DFT results

formula; symmetry; case; functional; remark; result; observed
FeOHCl; P21/c; -; r²SCAN+U+rVV10; -; "dNN(O–H) 0.97 angstrom; dNN(Fe–O) 2.04 angstrom; dNN(H–Cl) 2.22 angstrom"; -
ZrTe1.5S1.5; P21/m; random alloy; hybrid DFT (HSE06); -; computed smallest direct band-gap energy Eg,dir 0.84 eV; -
Na4Si23; Pm-3n; (110) surface, ending in 2 Si over 2 Si and Si and, on the other side, ending in NaSi over Si; DFT (r2SCAN); -; "average surface energy 0.87 J m-2; mean tensile surface stress averaged over in-plane directions -0.1 N/m"; -
(010)-oriented ordered Sr0.75Ca0.25CuO2 surface; Pmmm; outermost layer Cu4O4, subsurface Sr3CaO4, from the bulk band edges; DFT (r2SCAN); -; IP 5.97 eV; -
TaNiGa; F-43m; (110) surface, ending in half a plane of TaNiGa over TaNiGa; DFT (r2SCAN); -; "displacement of surface tantalum atoms away from the middle of the slab -0.06 angstrom; displacement of surface nickel atoms away from the middle of the slab -0.11 angstrom; displacement of surface gallium atoms away from the middle of the slab -0.20 angstrom"; -
B4 ZnO; -; Ce_Zn; r²SCAN with HSE06 band edges; further charges may be stable; "number of unpaired electrons per defect of charge +2 0.00; number of unpaired electrons per defect of charge +1 1"; -
C8H5CuN7O2; P-1; -; r²SCAN+rVV10; -; average volume per atom 10.8 Å³/atom; volume = 11.48 Å³/atom (294 K, diffraction)
diamond cubic Si; Fd-3m; C_Si–Na_i pair; hybrid DFT (HSE06); "the host may rearrange around C_Si–Na_i(-1); shallow levels aren't counted"; lowest stable charge state q_min -1 e; -
D03 CoFe3; -; dilute limit of Si doping; DFT (r2SCAN); "it replaces Co; with a chemical potential of -0.46 eV for the replaced atom"; dissolution energy from the elemental solute -0.93 eV; -
ordered TiNBr0.5Cl0.5; Pmm2; -; r²SCAN+rVV10; -; "E_exfol 15.6 meV/Å^2; energy cost per atom of exfoliating a layer 34 meV/atom; ΔV_vac across the monolayer 0.39 eV; monolayer thickness t (top to bottom atomic plane) 5.34 angstrom; layer strain upon isolation from the bulk 0.0 %"; -
(110)-oriented Pd3LaS4 surface; Pm-3n; outermost layer half a layer of PdS2, subsurface Pd; DFT (r2SCAN); -; E_vac − EF 5.42 eV; -
Sb2(SO4)3; P21/c; C on O's site, site 4e at 0.16 0.56 0.4; hybrid DFT (HSE06); -; "(+2/0) thermodynamic transition level above the valence band edge 2.56 eV; (+2/0) thermodynamic transition level below the conduction band edge 3.02 eV; (0/−2) thermodynamic transition level above the valence band edge 2.88 eV; (0/−2) thermodynamic transition level below the conduction band edge 2.70 eV"; -
kesterite SnZnCuAgSe4; -; Zn_Cu; hybrid DFT (HSE06); -; "(+1/0) thermodynamic transition level above the valence band edge 0.79 eV; (+1/0) thermodynamic transition level below the conduction band edge 0.00 eV"; -
(110)-oriented monoclinic CoBa2Si2O7 surface; -; outermost layer O, subsurface O and Si; r²SCAN+U; -; displacement of surface oxygen atoms away from the middle of the slab -0.41 angstrom; -
(010)-oriented Co5Si surface; Pmmn; outermost layer half a layer of CoSi, subsurface 2 Co; DFT (r2SCAN); -; surface energy σ 2.25 J m-2; -
ordered Cd0.5Zn0.5Te; Cm; V_Zn, 2a site at x = 0.49, y = 0, z = 0.49, growth conditions giving the lowest defect formation energy; r²SCAN+rVV10 with HSE06 band edges; -; defect formation energy at mid-gap 0.55 eV; -
YBiO4; P2/c; (010) surface, ending in 2 O over Y, from the bulk band edges; DFT (r2SCAN); -; IP 7.86 eV; -
(11-20)-oriented GaMnSm3S7 surface; P63; outermost layer Sm, subsurface SmS2; DFT (r2SCAN); 4f moments left out; sphere-integrated magnetic moment of the topmost manganese atoms 4.16 μB; -
ordered In0.75Al0.25Sb; P-43m; Si_Al, under the most favorable growth conditions for the defect; r²SCAN+rVV10 with HSE06 band edges; -; defect formation energy at mid-gap 0.73 eV; -
BaSi7P10; P1; Ba_i; r²SCAN with HSE06 band edges; further charges may be stable; "(+2/+1) thermodynamic transition level above the valence band edge 1.27 eV; (+2/+1) thermodynamic transition level below the conduction band edge 0.11 eV; (+1/0) thermodynamic transition level above the valence band edge 1.35 eV; (+1/0) thermodynamic transition level below the conduction band edge 0.03 eV"; -
Cu2CdSnTe0.4S3.6; I-42m; random substitutional alloy; r²SCAN+rVV10; -; average volume per atom 21.7 Å³/atom; -
(001)-oriented WTiO4 surface; P2/m; outermost layer O, subsurface Ti, O, O, Ti, O, O and W, from the bulk band edges; hybrid DFT (HSE06); -; EA 5.13 eV; -
(110)-oriented Pd21Ge8 surface; I41/a; outermost layer Pd, subsurface Ge; DFT (r2SCAN); -; displacement of surface palladium atoms away from the middle of the slab -0.23 angstrom; -
Hf3.75Sc1.25Ga3; P63/mcm; random substitutional alloy; DFT (r2SCAN); -; average volume per atom 19.8 Å³/atom; -
(100)-oriented CsN3O4 surface; Pca21; outermost layer O, subsurface Cs and N; DFT (r2SCAN); -; half the trace of the surface stress tensor (tensile positive) 0.0 N/m; -
CoSn2O5; Cmcm; (110) surface, ending in 2 O over O; r²SCAN+U; -; sphere-integrated magnetic moment of the topmost cobalt atoms 2.55 μB; -
bixbyite In2O3; Ia-3; Al on In's site next to Si on In's site; hybrid DFT (HSE06); the host may rearrange around Al_In–Si_In(+3); E_bind (Al_In[+1] + Si_In[+1] + h⁺ → (Al_In-Si_In)[+3], energy cost of separating the pair) 0.63 eV; -
polar orthorhombic HfO2; Pca21; Sr_Hf–H_i pair; DFT (r2SCAN); "the host may rearrange around Sr_Hf–H_i(+2); the host may rearrange around Sr_Hf(+1)"; E_bind (Sr_Hf[+1] + H_i[+1] → (Sr_Hf-H_i)[+2], energy cost of separating the pair) 0.10 eV; -
TeF4; P212121; (103) surface, ending in half a plane of F over F (out of TeF3), half a plane of Te2F2, TeF2 (out of TeF3), 2 F, 2 F, half a plane of F and 2 F; r²SCAN+rVV10; -; half the trace of the surface stress tensor (tensile positive) 0.1 N/m; -
(102)-oriented ordered Ga0.75Al0.25P surface; I-42m; outermost layer Ga3AlP4, subsurface Ga3AlP4, from the bulk band edges; hybrid DFT (HSE06); -; IP 5.88 eV; -
(001)-oriented AgMoO6P surface; P21/c; outermost layer Ag (out of AgO2), subsurface half a layer of O, O, 2 O (out of AgO2) and AgMo2OP, from the bulk band edges; DFT (r2SCAN); -; EA 4.48 eV; -
Zr3O3N2; Cmcm; V_N; r²SCAN with HSE06 band edges; -; "zero-phonon line for hole capture in charge state +1 2.19 eV; relaxation energy E_rel (hole capture, initial charge +1) 0.74 eV; average phonon energy ⟨ħω⟩ for hole trapping at a defect of charge +1 60 meV; lower bound on the HR factor for hole capture at charge +1 12.3; classical activation barrier to radiationless hole capture at a centre of charge +1 0.71 eV; peak emission energy Eem for hole capture at charge +1 (if radiative) 1.45 eV"; -